DFT results

PtNi3Ge2Si2 (Pm), +2% uniaxial strain along [001] | DFT (PBEsol) | longest Ni–neighbour distance in the first coordination sphere 2.836 angstrom | ⟨ε⊥⟩ -0.660 %
tantalum phosphide (P-62m) | PET-MAD-S 1.6 (machine-learned potential) | bulk modulus B 143 GPa; vs experiment: TaP (I41md): bulk modulus 225 GPa (synchrotron XRD in a diamond anvil cell)
NaLiCl2 (P4/mmm) | PET-MAD-S 1.6 (machine-learned potential) | wavenumber of the lowest-lying optical phonon at the Brillouin zone centre (negative if imaginary) 40.60 cm-1
In4GaP4As (Cm), -2% biaxial strain in the (001) plane | DFT (PBE) | harmonic mean of the directional hole effective masses 0.313 mₑ
TiTaAl2 (I4/mmm) | r2SCAN meta-GGA | volume 16.2 Å³/atom
iron(II) selenide (P6_3/mmc), -1.5% uniaxial strain along [1-100] | DFT (PBEsol) | volume 14.7 Å³/atom; vs experiment: unstrained FeSe (P63/mmc): volume 17.06 Å³/atom (diffraction)
In2GaN3 (P3m1) | r2SCAN meta-GGA | volume 14.2 Å³/atom
Sr2BiAsO6 (I4/m) | DFT (PBE) | electron band mass 0.45 mₑ
GeSc2Te4 (I-4m2) | DFT (PBE) (remark: doubtful: the gap is so narrow that the bands may be inverted) | electron band mass 0.41 mₑ
LaN3O6 (R3m), -2.4% biaxial strain in the (0001) plane | DFT (PBEsol) (remark: doubtful) | harmonic mean of the directional hole effective masses 2.378 mₑ
SrPbRu2O6 (Pmma), Pmma order with 33% unlike pairs | DFT (PBEsol) | DOS within ~0.4 eV of EF 0.581 states/eV per atom | spin polarisation of the electronic states near the Fermi level -23.83 % | maximum site-projected spin moment 1.128 μB
Ag7Cd (Cmmm), -1% biaxial strain in the (010) plane | DFT-LDA | calculated VBM–CBM gap 0.00 eV
CdSn5O6 (Cmm2) | r2SCAN meta-GGA (remark: doubtful: the gap is so narrow that the bands may be inverted) | electron band mass 0.61 mₑ
CaSrTi2O6 (Pmm2), -1.5% biaxial strain in the (001) plane, other dimensions held | r2SCAN meta-GGA | electron band mass 0.62 mₑ
InSn (P6_3/mmc), +1% biaxial strain in the (11-20) plane | DFT-LDA | DOS within ~0.2 eV of EF 0.549 states/eV per atom
mercury(II) phosphide (Pn-3m) | optB86b-vdW | DOS within ~0.2 eV of EF 0.383 states/eV per atom
GeS, sheet, +1% biaxial strain in its plane | DFT (PBEsol) | CBM depth below vacuum 3.32 eV
W4Pt3 (I4mm) | DFT (PBE) | volume 15.8 Å³/atom
moissanite-6H (silicon carbide), started as P63mc (form 2) | SevenNet-l3i5+D3(BJ) (machine-learned potential) | volume 10.3 Å³/atom; vs experiment: volume 10.36 Å³/atom (6-layer polytype, diffraction)
hafnium germanate (Cmmm) | HSE06@PBE | calculated VBM–CBM gap 3.43 eV
wurtzite indium(III) phosphide | GFN1-xTB (tight binding) | wavenumber of the lowest-lying optical phonon at the Brillouin zone centre (negative if imaginary) 46.36 cm-1
Sc3SnC (Pm-3m) | PET-OMat-S (machine-learned potential) | bulk modulus B 102 GPa
CsScHf2O6 (Amm2) | MACE-MPA-0+D3(BJ) (machine-learned potential) | wavenumber of the lowest-lying optical phonon at the Brillouin zone centre (negative if imaginary) 87.14 cm-1
ErEu2Si4 (Cmcm) | PBE+U | volume 22.2 Å³/atom